PBEsol run on Hf3NbC2Si2 [P3m1, No. 156] finished: volume per atom = 15 Å³/atom
PBEsol run on GeTiO3 [P4mm, No. 99], at 16 GPa (remark: doubtful) finished: average electron effective mass = 0.87 m_0
PET-OMAD-S+D3(BJ) (machine-learned potential) run on AuScSe2 [P3m1, No. 156] (remark: doubtful: the cell is unstable against strain in DFT) finished: elastic stiffness c11 = 69.15 GPa, elastic stiffness c12 = 98.65 GPa, elastic stiffness c13 = 77.12 GPa, elastic stiffness c33 = 105.6 GPa, elastic stiffness c44 = -21.21 GPa
SevenNet-0 (machine-learned potential) run on rutile TaO2 [P42/mnm] finished: E_f = -2.6 eV per atom
HSE06 run on CrTa4ZrB6 [P2/m, No. 10] finished: volume per atom = 12 Å³/atom
ωB97X run on Ba2SeH2 [I4/mmm, No. 139], +0.8% uniaxial strain along [100] finished: calculated direct band gap = 7.614 eV
LDA run on In2GaPBi2 [I-4m2, No. 119], +1.2% shear strain between [001] and [110] finished: density of states N(E) averaged over approximately E_F ± 0.2 eV = 0.064 states/eV per atom, energy relative to the unstrained structure = 0.374 meV/atom, shear stress = 0.338 GPa
PBEsol run on Li2UO4 [Cmmm, No. 65] finished: bulk modulus B_0 = 51 GPa
r²SCAN run on CaLu2O4 [Fd-3m] finished: volume per atom = 15 Å³/atom; vs experiment: CaLu2O4 (Pnma): volume 13.29 Å³/atom (diffraction)
HSE06 run on Ti2FeIr2PdTl2 [P-4m2, No. 115], on the lattice of Ti2FeIr2PdAl2 finished: net spin moment = 0.2 μB/atom
rMGGAC run on Ga2Si2O7 [C2/m, No. 12] finished: average electron effective mass = 0.40 m_0
HSE06+D3 run on C14H4S12 [P21, No. 4], -1.6% uniaxial strain along [100] finished: calculated direct band gap = 2.187 eV